According to DD-RSH-CAM, Al3AsSb2 [I-4m2] (-2.4% biaxial strain in the (001) plane) has a computed bandgap energy of 1.51 eV.
According to r2SCAN+rVV10, NbZr2Zn3 [P4/mmm] has a computed bandgap energy of 0.00 eV.
According to GW (G0W0@r2SCAN), ZrSn2S6 [R-3] has a computed bandgap energy of 1.58 eV.
According to HSE06, PbNb2O6 [C2/m] (-3% biaxial strain in the (001) plane) has a computed bandgap energy of 4.02 eV.
According to HSE06, Sr2ZnO3 [Immm] has a computed bandgap energy of 3.79 eV.
At the RS-DDH+SOC level, RbK2TlBr4 [P2/m] (+2.4% biaxial strain in the (001) plane) shows a computed bandgap energy of 5.71 eV.
According to HSEsol, ordered OsAl0.5In0.5O4 [P-1] (remark: doubtful) has a computed bandgap energy of 0.79 eV.
At the HSE06 level, Ru2PtNi [Pmmm] shows a computed bandgap energy of 0.00 eV.
According to HISS, ordered Cd0.5Hg0.25Mg0.25S0.25Se0.75 [Pm] has a computed bandgap energy of 1.90 eV.
Measurements on RuGa2 (Fddd) find a band gap of 0.42 eV (thermal gap). According to HSE06, RuGa2 [Fddd] has a computed bandgap energy of 0.57 eV.
According to DSH, ordered Na0.5Li1.5BeS2 [Cm] (at 8 GPa) has a computed bandgap energy of 5.97 eV.
According to HSE06, Ge2As2Te5 [P-3m1] (-1.5% uniaxial strain along [11-20]) has a computed bandgap energy of 0.46 eV.
At the HSE06 level, Ti4C2GeCd [P-6m2] shows a computed bandgap energy of 0.00 eV.
Experimentally, unstrained Cu2SiS3 (phase not stated) has a band gap of 2.56 eV. At the r2SCAN level, Cu2SiS3 [Cmc21] (+2.25% biaxial strain in the (010) plane, other dimensions held) shows a computed bandgap energy of 1.40 eV.
At the HSE06 level, Cs2TiSe3 [Cmcm] (+2% biaxial strain in the (010) plane) shows a computed bandgap energy of 2.03 eV.
At the HSE06 level, La2Pt2Zn [Immm] shows a computed bandgap energy of 0.00 eV.
At the HSE06 level, W3Sn [Pm-3n] shows a computed bandgap energy of 0.00 eV.
When SrCuO2 (Cmcm) is measured, the optical gap is 1.42 eV (roughly, for light polarised along the Cu–O chains, at 300 K, by optical absorption and photoreflectance, on a single crystal). At the HISS level, infinite-layer SrCuO2 (+3.6% uniaxial strain along [110]) shows a computed bandgap energy of 0.00 eV.
At the HSE06 level, Zn4O3S [I-42m] (at 4 GPa) shows a computed bandgap energy of 2.42 eV.
According to r2SCAN, ordered CuAlSe0.5S0.5Te [C2] (+3% uniaxial strain along [010], other dimensions held) has a computed bandgap energy of 1.12 eV.
According to LDA, F [Fmmm] has a computed bandgap energy of 2.61 eV.
According to r2SCAN+D3(BJ), BiSbTe5 [Cm] (-2% uniaxial strain along [010]) has a computed bandgap energy of 0.68 eV.
At the r2SCAN+D3(BJ) level, VSeBr [P21/m] (at 2 GPa) shows a computed bandgap energy of 0.47 eV.
According to B3PW91, Lu2Se3 [R-3c] has a computed bandgap energy of 3.31 eV.